Relaxed structures from a DFT study of Cr on Al's site in AlF3 (R-3c)

They can include metastable forms and reference structures, such as a clean host or a free molecule. Learned potentials proposed many of the starting structures, and made any amorphous part.

A periodic cell (16 Al and 48 F atoms), relaxed in DD-RSH-CAM:
64
Lattice="-4.884 -8.4593 0 -9.768 0 0 -4.884 -2.8198 -8.323" pbc="T T T"
Al -17.089 -7.049 -8.321
F -9.487 -9.874 -7.274
F -16.014 -8 -7.282
F -11.127 -8.002 -7.282
F -13.574 -7.549 -7.317
F -8.688 -7.513 -7.29
F -7.041 -5.648 -7.269
F -13.571 -3.77 -7.28
F -8.685 -3.777 -7.286
F -11.128 -3.322 -7.316
F -6.243 -3.287 -7.29
F -14.396 -9.894 -7.245
F -11.957 -5.663 -7.246
Al -14.649 -8.458 -6.242
Al -9.764 -8.458 -6.241
Al -12.205 -4.228 -6.241
Al -7.322 -4.228 -6.242
F -15.721 -9.366 -5.164
F -10.838 -9.4 -5.19
F -13.28 -8.909 -5.202
F -8.401 -8.911 -5.198
F -14.898 -7.021 -5.238
F -10.041 -7.042 -5.21
F -8.398 -5.17 -5.193
F -13.279 -5.136 -5.167
F -10.839 -4.686 -5.203
F -5.96 -4.68 -5.194
F -12.453 -2.794 -5.234
F -7.604 -2.811 -5.212
Al -17.09 -9.868 -4.161
Al -12.206 -9.867 -4.162
Al -14.646 -5.637 -4.16
Al -9.763 -5.637 -4.161
F -6.247 -6.138 -3.156
F -3.806 -1.909 -3.157
F -11.922 -8.465 -3.109
F -7.075 -8.482 -3.087
F -13.566 -6.596 -3.126
F -8.688 -6.59 -3.119
F -11.128 -6.106 -3.129
F -4.628 -4.254 -3.085
F -9.486 -4.234 -3.111
F -11.127 -2.366 -3.123
F -6.247 -2.364 -3.12
F -8.687 -1.875 -3.13
Al -12.205 -7.048 -2.081
Al -7.321 -7.048 -2.08
Al -9.763 -2.817 -2.081
Al -4.879 -2.818 -2.08
F -12.485 -5.628 -1.053
F -7.571 -5.612 -1.076
F -5.131 -1.381 -1.077
F -13.283 -7.989 -1.031
F -8.398 -7.955 -1.007
F -10.843 -7.499 -1.037
F -5.955 -7.506 -1.042
F -10.839 -3.761 -1.032
F -5.954 -3.726 -1.004
F -8.399 -3.275 -1.04
F -3.51 -3.272 -1.04
F -10.04 -1.403 -1.047
Al -14.648 -8.458 0.001
Al -9.764 -8.457 0.001
Al -7.321 -4.228 0.001

A periodic cell (15 Al, 1 Cr and 48 F atoms, charge +3, net moment 2 μB), relaxed in HSE06 with forces of up to 0.21 eV/Å left:
64
Lattice="-4.884 -8.4593 0 -9.768 0 0 -4.884 -2.8198 -8.323" pbc="T T T"
Al -12.194 -7.046 -8.309
F -11.271 -3.232 -7.353
F -9.261 -9.935 -7.304
F -14.49 -9.783 -7.285
F -16.195 -8.291 -7.272
F -11.084 -8.127 -7.315
F -13.648 -7.476 -7.283
F -6.921 -5.635 -7.334
F -13.749 -3.889 -7.324
F -8.753 -3.811 -7.273
F -6.304 -3.086 -7.32
F -8.56 -7.515 -7.245
F -11.862 -5.662 -7.211
Al -7.395 -4.283 -6.194
Al -14.539 -8.447 -6.075
Al -9.762 -8.427 -6.144
Al -12.09 -4.258 -6.144
F -15.063 -7 -5.252
F -5.899 -4.562 -5.263
F -12.567 -2.797 -5.255
F -10.74 -9.559 -5.205
F -13.122 -8.809 -5.176
F -8.323 -8.808 -5.177
F -10.214 -7.005 -5.24
F -8.311 -5.384 -5.198
F -13.22 -5.23 -5.177
F -10.659 -4.505 -5.196
F -7.733 -2.825 -5.223
F -15.622 -9.45 -5.088
Al -9.751 -5.644 -4.176
Al -4.902 -5.61 -4.157
Al -12.195 -1.422 -4.119
Al -7.289 -1.442 -4.136
F -6.343 -6.043 -3.151
F -11.216 -5.901 -3.194
F -3.879 -1.798 -3.171
F -11.786 -8.456 -3.115
F -8.857 -6.779 -3.14
F -13.661 -6.724 -3.121
F -9.251 -4.295 -3.114
F -4.522 -4.252 -3.093
F -11.165 -2.505 -3.09
F -6.343 -2.513 -3.125
F -8.747 -1.758 -3.1
F -6.938 -8.491 -3.002
Al -12.158 -6.982 -2.193
Al -7.449 -7.015 -2.152
Al -9.703 -2.912 -2.153
Al -4.925 -2.804 -2.114
F -10.831 -7.379 -1.074
F -12.626 -5.621 -1.095
F -7.673 -5.624 -1.064
F -3.489 -3.093 -1.08
F -5.285 -1.36 -1.109
F -13.248 -8.188 -1.037
F -5.791 -7.385 -0.993
F -10.747 -3.892 -1.031
F -5.899 -3.815 -0.992
F -8.375 -3.138 -0.987
F -10.255 -1.368 -1.011
F -8.322 -8.007 -0.946
Al -2.487 -4.133 -0.165
Al -9.824 -8.465 -0.042
Cr -9.762 -0.006 -0.011
